Calculated properties

We ran SCAN on CuPt-ordered GaP$_{0.5}$As$_{0.5}$ in R3m and found that its volume is 21.6 Å³ per atom. We ran PET-OMAD-S (machine-learned potential) on B3 hafnium nitride and found that its volume is 14.4 Å³ per atom. Experimentally, HfN (Fm-3m) has a volume of 11.53 Å³/atom (diffraction). We ran PET-OMAD-S (machine-learned potential) on Ti$_3$NbSi$_4$ in Pmmm (remark: without LO-TO splitting) and found that its highest zone-center phonon is 389 cm⁻¹. We ran PBE0@PBE on MgZn3O4 in Amm2 (-1.2% biaxial strain in the (010) plane) and found that its computed smallest direct gap is 3.877 eV. In the lab, Mg0.25Zn0.75O (alloy, wurtzite, P63mc) shows a band gap of 3.8 eV (film, 300 K, optical absorption). We ran PBEsol on NbMoO$_5$ in Amm2 and found that its lattice constant a is 3.795 Å, its lattice constant b is 3.831 Å, its lattice constant c is 12.88 Å, its density is 4.770 g/cm³, its mean distance to the nearest neighbour is 1.896 Å and its shortest distance from Nb to its first shell of neighbours is 1.818 Å. When B2 HfPt in Pm-3m is calculated with PBE, the density of states within about 0.2 eV of the Fermi level is 0.793 states/eV per atom. When ScBP$_2$ in Amm2 (at a pressure of 12 GPa) is calculated with PBEsol, the volume is 13.6 Å³ per atom. We ran vdW-DF-cx on w-boron nitride (remark: doubtful: it includes the strain energy of another functional's geometry) and found that its formation energy is -1.37 eV per atom. When it is measured, the formation enthalpy is -1.36 eV/atom (w-BN (wurtzitic), 298 K, derived from measured w-BN to h-BN transformation enthalpy, differential scanning calorimetry).